Computed values

RPBE gives CuAu-ordered InGaSb2 (P-4m2) a theoretical energy gap of 0.0 eV. Experiment gives Ga0.5In0.5Sb (alloy, F-43m) a band gap of 0.34 eV.

LDA predicts that KSnP (#186) has a theoretical energy gap of 0.8 eV.

PBEsol gives zinc-blende indium monophosphide (#216) (under an applied pressure of 4 GPa) a theoretical energy gap of 0.8 eV. Experiment gives InP (F-43m) at ambient pressure a band gap of 1.42 eV.

LDA gives zinc monoxide (#216) (under uniaxial strain of +2.4% in the [110] direction) a theoretical energy gap of 0.6 eV. In the lab, unstrained ZnO (zinc blende, F-43m) shows a band gap of 3.27 eV.

HSE06@PBE gives zinc-blende gallium monophosphide (#216) (under an applied pressure of 0.5 GPa) a theoretical energy gap of 2.2 eV. As measured, GaP (F-43m) at ambient pressure has a band gap of 2.26 eV (300 K).

HSE06 gives Y2AlN3 (#164) a theoretical energy gap of 1.4 eV.

PBEsol predicts that Mg2ZnO3 (#139) (biaxially strained by +1.5% in the (001) plane) has a theoretical energy gap of 2.4 eV.

r²SCAN predicts that Ti2NbB6 (#166) has a theoretical energy gap of 0.0 eV.

HSE03 predicts that ScInAlN3 (#156) has a theoretical energy gap of 2.7 eV.

HSE06@PBE predicts that chalcopyrite silver selenogallate (#122) has a theoretical energy gap of 1.3 eV. In the lab, it shows a band gap of 1.8 eV.

PBEsol predicts that anatase-type SnO2 (I41/amd) has a theoretical energy gap of 1.5 eV. In the lab, SnO2 (P42/mnm) shows a band gap of 3.5 eV (approximate).

PBE gives hafnium trialuminide (#139) (with the lattice vectors of TiAl3) a theoretical energy gap of 0.0 eV.

MS2 predicts that beta-carborundum (under uniaxial strain of -1.2% in the [110] direction) has a theoretical energy gap of 1.5 eV. Measurements on unstrained SiC (β (cubic, diamond-type), F-43m) find a band gap of 2.2 eV.

HSE06@PBE gives α-quartz-type beryllium difluoride a theoretical energy gap of 10.9 eV.

HSE06@PBE gives SrZn2As2 (P-3m1) a theoretical energy gap of 1.1 eV.

HSE06@PBE predicts that CuPt-ordered GaAlAs2 (R3m) has a theoretical energy gap of 1.6 eV.

LDA gives beta-cristobalite silicon(IV) oxide (#122) (-4.5% biaxial strain in (110), no Poisson relaxation) a theoretical energy gap of 6.0 eV. As measured, unstrained SiO2 (amorphous, fused silica) has a band gap of 9.0 eV (298 K).

HSE06@PBE gives LiF (Fm-3m) a theoretical energy gap of 11.4 eV. When it is measured, the band gap is 13.7 eV (single crystal, direct).

r²SCAN predicts that rock-salt TiC (Fm-3m) (at 6 GPa) has a theoretical energy gap of 0.0 eV.

HSEsol gives K2Li2TeS (#74) a theoretical energy gap of 3.5 eV.

HSE06@PBE gives CsI (Fm-3m) a theoretical energy gap of 4.9 eV. In experiments on CsI (phase not stated), the band gap is 6.2 eV (Tl-activated, approximate).

GW (G0W0@PBEsol) predicts that LiScS2 (#166) has a theoretical energy gap of 2.9 eV.

PBEsol+D3(BJ) predicts that NaTlO2 (#166) (biaxially strained by -2% in the (0001) plane) has a theoretical energy gap of 0.7 eV.

WC predicts that Al3PAs2 (#156) (biaxially strained by +1% in the (10-10) plane) has a theoretical energy gap of 1.2 eV.

WC+SOC predicts that rock-salt lithium iodide (under an applied pressure of 2 GPa) has a theoretical energy gap of 4.0 eV. As measured, LiI (rock salt, Fm-3m) at ambient pressure has a band gap of 6.1 eV (mostly low-temperature values).

r²SCAN0 gives wurtzite indium mononitride (#186) a theoretical energy gap of 1.6 eV. In experiments on InN (P63mc), the band gap is 0.7 eV (300 K, direct).

WC predicts that 3R-copper scandium oxide has a theoretical energy gap of 2.2 eV. When it is measured, the optical gap is 3.88 eV (3-layer polytype, powder, UV-vis absorption spectra).

PBE+D3(BJ) predicts that cristobalite-type boron arsenate (biaxially strained by +1% in the (001) plane) has a theoretical energy gap of 4.3 eV.

HSE06 gives dimagnesium silicide (#225) (+1% biaxial strain in (110), no Poisson relaxation) a theoretical energy gap of 0.6 eV. Measurements on unstrained Mg2Si (Fm-3m) find a band gap of 0.79 eV.

r²SCAN+SOC predicts that AgCuSn2 (#156) has a theoretical energy gap of 0.0 eV.

HSE06 gives SrP (#189) a theoretical energy gap of 1.2 eV.

HSE06@PBE gives GaAlN2 (R3m) a theoretical energy gap of 4.0 eV.